Calculated properties

With PET-MAD-S 1.6 (machine-learned potential), we obtain for rhombohedral AuBiTe$_{2}$ in R-3m, no. 166 (remark: without LO-TO splitting) an ω$_{max}$(Γ) of 113 cm^-1. Calculations on monoclinic Hg6SeSTe4 in C2, monoclinic with PET-OMAD-S (machine-learned potential) yield a mean atomic volume of 28.2 Å³/atom. Calculations on tetragonal BaLa$_{2}$Hg$_{3}$ in P4/mmm, no. 123 with hybrid DFT (HSE06) yield a bulk modulus B$_{0}$ of 41 GPa. Calculations on orthorhombic Zr$_{4}$V$_{4}$Al$_{3}$Ga in Amm2, no. 38 with PET-OMAD-S (machine-learned potential) yield a formation enthalpy of -0.25 eV per atom. With DFT-PBEsol, we obtain for tetragonal NbAu$_{3}$ in P4/mmm, no. 123 a direction-averaged ρλ of 8.764 10⁻¹⁶ Ω m², a basal-plane ρλ of 7.244 10⁻¹⁶ Ω m², a ρ$_{0λ}$ along c of 15.10 10⁻¹⁶ Ω m², a polycrystalline Poisson's ratio ν (Hill average) of 0.380, a longitudinal wave speed c$_{L}$ in a polycrystal of 3.859 km/s and a transverse elastic wave velocity in the polycrystal of 1.700 km/s. Calculations on Sc2InAlN4 in Pm with PBEsol on HSE06 bands+SOC yield a directionally averaged electron mobility at 300 K of 386.7 cm² V⁻¹ s⁻¹, an average electron mobility in the strained plane at 300 K of 336.5 cm² V⁻¹ s⁻¹, a μ$_{e}$ at 300 K (⊥ strained plane) of 487.1 cm² V⁻¹ s⁻¹, a Tr(μ$_{h}$)/3 at T = 300 K of 16.51 cm² V⁻¹ s⁻¹, a mean μ$_{p}$ within the strained plane at T = 300 K of 22.35 cm² V⁻¹ s⁻¹ and a component of the hole mobility tensor normal to the strained plane at 300 K of 4.832 cm² V⁻¹ s⁻¹. With DFT-PBEsol, we obtain for orthorhombic B$_{3}$PAsSb in Imm2, no. 44 an electron effective mass m* of 0.33 m_e. With HISS, we obtain for cubic MnPdNi$_{4}$ in F-43m, no. 216 a magnetization M of 1.22 μB per atom. Calculations on Pd2Si in P-62m with PET-OMat-S (machine-learned potential) yield a lowest zone-center optical phonon frequency (negative if imaginary) of 22.81 cm^-1. Calculations on orthorhombic CuPSe in Pmn2$_{1}$, no. 31 with MACE-MPA-0 (machine-learned potential) yield a modulus of rigidity (Hill average) of 21.74 GPa, an isotropic Young's modulus in the Voigt–Reuss–Hill (VRH) scheme of 57.81 GPa, a polycrystalline Poisson's ratio ν (Hill average) of 0.330, a longitudinal wave speed c$_{L}$ in a polycrystal of 4.010 km/s, a transverse elastic wave velocity in the polycrystal of 2.021 km/s and a θ$_{D}$ from elastic constants of 257.2 K. Calculations on tetragonal SnSe$_{2}$ in I4/mcm, no. 140 with DFT-PBEsol yield a mean atomic volume of 24.7 Å³/atom. Experiment gives SnSe2 (P-3m1) a volume of 25.73 Å³/atom (diffraction). With hybrid DFT (HSE06), we obtain for CdZn3Se3Te in R3m a formation enthalpy of -0.76 eV per atom. With GW (G₀W₀@PBEsol), we obtain for tetragonal InBN$_{2}$ in P-4m2, no. 115 (at 3 GPa) a computed band gap E$_{g}$ of 1.63 eV. Calculations on orthorhombic BaAg$_{2}$VS$_{4}$ in I222, no. 23 with WC (remark: doubtful: it includes the strain energy of another functional's geometry) yield a formation enthalpy of -0.95 eV per atom. Calculations on orthorhombic MgSiN2 in Pna21 with PET-MAD-S 1.6 (machine-learned potential) yield a mean atomic volume of 10.6 Å³/atom. With DFT (r2SCAN), we obtain for tetragonal CaHf$_{2}$Ir$_{2}$ in I4/mmm, no. 139 (on the lattice of CaNb2Ir2) a 300 K lattice-scattering resistivity in the basal plane of 40.15 uOhm cm, a c-axis ρ$_{e}$-ph at 300 K of 24.14 uOhm cm, a dimensionless electron–phonon coupling λ$_{el}$-ph of 0.440 and an electronic MFP λ$_{e}$ (T = 300 K) of 5.148 nm. Calculations on SrAuCuSi2 in F222 with vdW-DF3-opt2 yield a density of electronic states g(E) within roughly 0.4 eV on either side of the Fermi level of 0.326 states/eV per atom. Calculations on rhombohedral La$_{2}$SbSe in R-3m, no. 166 with r2SCAN+D3(BJ)-ATM yield a formation enthalpy of -1.91 eV per atom. With DFT (r2SCAN), we obtain for hexagonal LiAgRuH$_{6}$ in P-6m2, no. 187 (on the lattice of LiInRuH6) a computed band gap E$_{g}$ of 0.00 eV. With hybrid DFT (HSE06), we obtain for triclinic TaVSe$_{5}$ in P-1, no. 2 a computed band gap E$_{g}$ of 0.00 eV. Calculations on SiCl3 in R-3 (at 2 GPa) with HSE06+D3 yield a volumetric change of -18.14 %. With SevenNet-l3i5 (machine-learned potential), we obtain for cubic HfAuZn$_{2}$ in F-43m, no. 216 a formation enthalpy of -0.28 eV per atom. Calculations on rhombohedral Sn$_{4}$Se$_{3}$Te in R-3m, no. 166 with DFT (r2SCAN) (remark: without LO-TO splitting) yield an ω$_{max}$(Γ) of 152 cm^-1. With DFT (r2SCAN), we obtain for M'-YTaO4 in P2/c a lowest zone-center optical phonon frequency (negative if imaginary) of 119.6 cm^-1, an orientation-averaged phonon thermal conductivity at 300 K of 6.665 W/(m K) and a mean κ$_{lat}$ of the monoisotopic crystal at T = 300 K of 6.668 W/(m K).